Simulation summary

| crystal | symmetry | theory | remark | average volume per atom [A^3/atom] | lab value |
|---|---|---|---|---|---|
| Zn3As2 | P42/nmc | SCAN | - | 20 | volume 20.33 Å³/atom (diffraction) |
| rhombohedral SbI₃ | R3̄, No. 148 | rev-vdW-DF2 | - | 41 | volume 42.20 Å³/atom (diffraction) |
| tetragonal Tl₆SeI₄ | P4/mnc, No. 128 | PBE | - | 42 | volume 37.04 Å³/atom (diffraction) |
| fcc Rh | - | PBEsol | - | 14 | volume 13.75 Å³/atom (diffraction) |
| chalcopyrite TlCuSe₂ | - | r2SCAN | - | 26 | volume 24.81 Å³/atom (diffraction) |
| NaCl-type HoN | - | MS2 | - | 14 | volume 14.44 Å³/atom (diffraction) |
| orthorhombic KGaSnSe₄ | I222, No. 23 | HSE06 | - | 33 | - |
| A15 V₃Sn | - | PET-OMATPES (a learned potential that was trained on r2SCAN), at its own relaxed structure and not DFT's | - | 15 | volume 15.39 Å³/atom (diffraction) |
| α-Ti | P6₃/mmc, No. 194 | vdW-DF2 | - | 18 | volume 17.64 Å³/atom (diffraction) |
| orthorhombic PbCl₂ | - | PBE0 | - | 28 | volume 25.91 Å³/atom (diffraction) |
| Si-I | - | AM05 | - | 20 | volume 20.02 Å³/atom (diffraction) |
| trigonal FeBr₂ | P3̄m1, No. 164 | B3LYP | it relaxed far from the starting structure | 39 | volume 25.63 Å³/atom (293 K, diffraction) |